DFT-PBEsol predicts that rhombohedral Sb10Te3 in #166 (+1.5% biaxial strain parallel to (0001)) has a V/N of 31 Å^3/atom. Experimentally, unstrained Sb10Te3 (R-3m) has a volume of 30.84 Å³/atom (293 K, diffraction).
PET-MAD-S 1.6 (machine-learned potential) gives rhombohedral ordered Ga0.5Al0.5As0.5Sb0.5 in #160 (-2% biaxial strain parallel to (10-10)) a strain energy E_s of 7.553 meV atom⁻¹ and a mean in-plane stress σ_∥ (positive = tensile) of -2.446 GPa.
DFT-PBEsol predicts that trigonal Co5Ni3SiGe3 in #156 (at p = 8 GPa) has a net spin moment of 0.1 μ_B/atom.
Tersoff (force field) gives cubic germanium in #206 a G_Hill of 37.67 GPa, a VRH-averaged elastic modulus E of 96.25 GPa, a structural energy difference relative to the Cmcm form of 25.79 meV atom⁻¹, a Poisson's ratio (Hill) of 0.278, a Vickers hardness (empirical model) of 5.688 GPa and a longitudinal sound speed in the polycrystalline material of 4.614 km/s. Measurements on Ge (Fd-3m) find a shear modulus of 56.4 GPa (isotropic-solid value), a Young's modulus of 138 GPa, a microindentation hardness of 800 kgf/mm², or 7.85 GPa (single crystal) and a longitudinal speed of sound of 5.41 km/s. Measurements on Ge (cubic, Fd-3m) find a Poisson's ratio of 0.278.
DFT-r2SCAN predicts that monoclinic AgVF4 in #15 has a largest local spin magnetic moment μ_spin of 1.870 Bohr magnetons.
DFT-PBE predicts that Zr2TiSe6 in P-3m1 has a calculated E_gap of 0.0 eV.
PW91 predicts that tetragonal ordered GaP0.5As0.5 in #115 ((100) biaxial strain, ε_∥ = +1%, ε_⊥ = 0) has a calculated direct band gap of 0.517 eV. Measurements on GaP0.5As0.5 (alloy, F-43m) find a smallest direct gap of 2.04 eV (polycrystal, 1e+17 carriers per cm³, 300 K, electroreflectance).
optB86b-vdW gives tetragonal Mn3Co3GaPb in #99 a V/N of 13 Å^3/atom.
PBE+D3(BJ) gives rhombohedral ordered In0.5Ga0.5S in #160 (remark: doubtful) a static dielectric constant κ of 10.
RPBE gives hcp elemental cadmium a D(E) averaged from about 0.2 eV below to about 0.2 eV above E_F of 0.311 states/eV per atom, a ⟨v_F⟩ of 11.60 10⁵ m/s, a Drude plasma energy ħω_p averaged over directions of 7.928 eV, a Drude plasma frequency for light polarized in the basal plane of 7.950 eV, a ħω_p,c of 7.883 eV and a ρ × λ (directional average) of 10.83 10⁻¹⁶ Ω m².
SevenNet-l3i5 (machine-learned potential) predicts that BiRuO3 in R3c (-0.75% uniaxial strain along [0001]) has a strain energy E_s of 0.144 meV atom⁻¹ and a uniaxial tensile stress (negative in compression) of -0.499 GPa.
DFT-r2SCAN gives CuPd2AuSn2 in P-3m1 (at 10 GPa) a D(E) averaged from about 0.2 eV below to about 0.2 eV above E_F of 0.236 states/eV per atom.